First-principles data

LDA (VWN) gives Mo2WGe2 in P4/mbm (on the lattice of Ti2WGe2) a calculated band-gap energy of 0.00 eV. HSE predicts that SnPSe in Immm has a calculated band-gap energy of 0.00 eV. HSE12s predicts that intermetallic BaAu2 in #191 has a calculated band-gap energy of 0.00 eV. BEEF-vdW predicts that C10H16N2O2 in #2 (at 1 gigapascals) has a calculated band-gap energy of 3.25 eV. HSE predicts that intermetallic CoIr3 in #139 (in the unit cell of CoPt3) has a calculated band-gap energy of 0.00 eV. HSE gives CaV2O6 (calcium vanadium oxide) in #12 (+2.4% (001) biaxial strain) a calculated band-gap energy of 4.52 eV. HSE gives BaSbH in #1 (+3% (010) biaxial strain) a calculated band-gap energy of 0.90 eV. DD-RSH-CAM predicts that H-type La2Si2O7 (+1.5% axial strain along [010] at fixed cross-section) has a calculated band-gap energy of 8.54 eV. GW (G0W0@r²SCAN) predicts that MgHgZn4Te6 (magnesium mercury zinc telluride) in #156 has a calculated band-gap energy of 1.50 eV. HISS predicts that Mo6MnFeAl4C4 in Cm (+0.8% uniaxial strain along [010]) has a calculated band-gap energy of 0.00 eV. GGA-PBEsol predicts that Hf2Zr2CN3 in #166 has a calculated band-gap energy of 0.00 eV. HSE gives Pb4SnS3Se2 in #139 (-2% axial strain in the [110] direction) a calculated band-gap energy of 0.40 eV. HSE predicts that Zn2LaBiO6 (zinc lanthanum bismuth oxide) in #148 (+5.4% [11-20]/[1-100] shear strain) has a calculated band-gap energy of 3.37 eV. DD-RSH-CAM predicts that Pb2ScBiO6 (lead scandium bismuth oxide) in #225 has a calculated band-gap energy of 4.35 eV. rSCAN gives Ti2Si2MoC5 in #156 a calculated band-gap energy of 0.00 eV. r²SCAN+rVV10 predicts that Bi8Te3 (bismuth telluride) in #166 (-1% axial strain in the [0001] direction) has a calculated band-gap energy of 0.00 eV. GW (G0W0@r²SCAN) gives Pb3CdS2Se2 in #160 ((11-20) plane strained biaxially by -2.25%, remaining dimensions unchanged) a calculated band-gap energy of 0.91 eV. r²SCAN gives intermetallic Sc2Ti2MoAl3 in #119 a calculated band-gap energy of 0.00 eV. HSE gives YNbSe4 (yttrium niobium selenide) in #15 (+1.5% (100) biaxial strain) a calculated band-gap energy of 0.53 eV. PBE0 predicts that BiNO2F6 in #65 has a calculated band-gap energy of 6.01 eV. HSE gives Ba2AlBiO6 (barium aluminum bismuth oxide) in #225 a calculated band-gap energy of 1.38 eV. HSE predicts that full-Heusler TiFe2Si has a calculated band-gap energy of 1.96 eV. As measured, TiFe2Si (full Heusler L2_1, Fm-3m) has a band gap of 0.4 eV (film, 300 K, optical absorption). BEEF-vdW predicts that Sc6Co3AsP2 in #5 (at 2.5 gigapascals) has a calculated band-gap energy of 0.00 eV. GGA-PBEsol gives Ga2Se2Te in I41md (+0.5% biaxial strain in the (100) plane) a calculated band-gap energy of 1.57 eV. HSE gives BaSrCa4P2Bi2 in #99 (P4mm atomic arrangement with 100% mixed pairs) a calculated band-gap energy of 1.58 eV. HSE predicts that RbVBr6 (rubidium vanadium bromide) in #216 (+4.5% axial strain in the [001] direction) has a calculated band-gap energy of 1.28 eV. HSE predicts that PdIn2Br4Cl2 in #139 has a calculated band-gap energy of 0.87 eV. r²SCANh predicts that C3H6N8O in #14 (at 4 gigapascals) has a calculated band-gap energy of 3.83 eV. B3PW91 gives CdSbSe2I in #12 a calculated band-gap energy of 2.09 eV. HSE06+D3(BJ) predicts that C16H22O8 in P-1 has a calculated band-gap energy of 3.97 eV. r²SCAN+rVV10 gives intermetallic Ta2Nb3Ag in #65 a calculated band-gap energy of 0.00 eV. HSE gives CdHg3Te4 in I-42m (+2% biaxial strain in the (100) plane) a calculated band-gap energy of 0.16 eV.